{"formula": "Ba2VPO7", "sg": "Cm", "case": "neutral O vacancy (site 3 of 5), 33-atom cell", "xc": "GW (G0W0 from r²SCAN)", "calculated maximum bandgap in the neighbourhood of the Fermi energy [eV]": 5.032, "calculated E_LUMO − E_HOMO [eV]": 5.032}
{"formula": "ZrSnPtS6", "sg": "P3m1", "case": "As substituting for S (site 2 of 6), 1 in 24", "xc": "rVV10", "calculated maximum bandgap in the neighbourhood of the Fermi energy [eV]": 0.257, "calculated E_LUMO − E_HOMO [eV]": 0.000}
{"formula": "indium vanadate-V", "xc": "HISS", "calculated maximum bandgap in the neighbourhood of the Fermi energy [eV]": 3.890, "calculated E_LUMO − E_HOMO [eV]": 3.890}
{"formula": "GdNbO4", "sg": "C2/c", "xc": "HISS", "calculated maximum bandgap in the neighbourhood of the Fermi energy [eV]": 5.823, "calculated E_LUMO − E_HOMO [eV]": 5.823, "maximum local spin moment [μB]": 6.938, "experimental value": "band gap 4.93 eV (monoclinic fergusonite, powder, UV-vis diffuse reflectance)"}
{"formula": "AlF6Fe", "sg": "R-3, No. 148", "case": "neutral Va_Al center, 32-atom supercell", "xc": "PBEsol", "calculated maximum bandgap in the neighbourhood of the Fermi energy [eV]": 1.206, "calculated E_LUMO − E_HOMO [eV]": 1.206}
{"formula": "Al4AsGa4P7", "sg": "R3m, No. 160", "case": "Zn_Al center (site 4 of 4), sublattice concentration 1/12", "xc": "HSE06", "calculated maximum bandgap in the neighbourhood of the Fermi energy [eV]": 1.942, "calculated E_LUMO − E_HOMO [eV]": 0.000}
{"formula": "AlN", "sg": "Fm-3m", "case": "Cl substituting for N, 12.5% Cl", "xc": "PBEsol", "calculated maximum bandgap in the neighbourhood of the Fermi energy [eV]": 2.485, "calculated E_LUMO − E_HOMO [eV]": 0.000, "experimental value": "undoped AlN (P63mc): band gap 6.1 eV (direct)"}
{"formula": "Mg2Te7Zn5", "sg": "Imm2, No. 44", "case": "neutral Va_Mg center, 28-atom supercell", "xc": "HSE06", "remark": "doubtful: the moment doesn't fit the electron count, so bands are partly filled on this k-mesh", "calculated maximum bandgap in the neighbourhood of the Fermi energy [eV]": 1.730, "calculated E_LUMO − E_HOMO [eV]": 0.000, "total magnetic moment per cell [μB]": 0.999, "maximum local spin moment [μB]": 0.232}
{"formula": "As2BaO8Zr", "sg": "P-3, No. 147", "case": "Sn_As center, sublattice concentration 1/6", "xc": "HSE06", "remark": "doubtful", "calculated maximum bandgap in the neighbourhood of the Fermi energy [eV]": 2.951}
{"formula": "Au4Ca2O7S", "sg": "P1, No. 1", "case": "mid pair", "xc": "HISS", "calculated maximum bandgap in the neighbourhood of the Fermi energy [eV]": 3.489, "calculated E_LUMO − E_HOMO [eV]": 3.489}
{"formula": "MoS2Te2W", "sg": "Pm, No. 6", "case": "neutral S_Te center (site 4 of 4), 24-atom supercell", "xc": "GW (G0W0 from r²SCAN)", "calculated maximum bandgap in the neighbourhood of the Fermi energy [eV]": 0.964, "calculated E_LUMO − E_HOMO [eV]": 0.964}
{"formula": "ordered Sn0.125Ge0.25Si0.625", "sg": "P-42m, No. 111", "case": "Sb_Sn center, sublattice concentration 1/4", "xc": "HSE06", "calculated maximum bandgap in the neighbourhood of the Fermi energy [eV]": 0.554, "calculated E_LUMO − E_HOMO [eV]": 0.000}
{"formula": "Al7As5P2", "sg": "Imm2, No. 44", "xc": "GW (G0W0 from r²SCAN)", "calculated maximum bandgap in the neighbourhood of the Fermi energy [eV]": 2.053, "calculated E_LUMO − E_HOMO [eV]": 2.053}
{"formula": "K2UO4", "sg": "I4/mmm", "case": "Pu substituting for U, 1 in 5", "xc": "r²SCAN0", "remark": "doubtful", "calculated maximum bandgap in the neighbourhood of the Fermi energy [eV]": 3.987}
{"formula": "hexagonal cesium tetrafluoroaluminate", "xc": "HSEsol", "calculated maximum bandgap in the neighbourhood of the Fermi energy [eV]": 9.127, "calculated E_LUMO − E_HOMO [eV]": 9.127}
{"formula": "Ag5O4PTe", "sg": "P4/nmm, No. 129", "xc": "DD-RSH-CAM", "calculated maximum bandgap in the neighbourhood of the Fermi energy [eV]": 1.815, "calculated E_LUMO − E_HOMO [eV]": 1.815}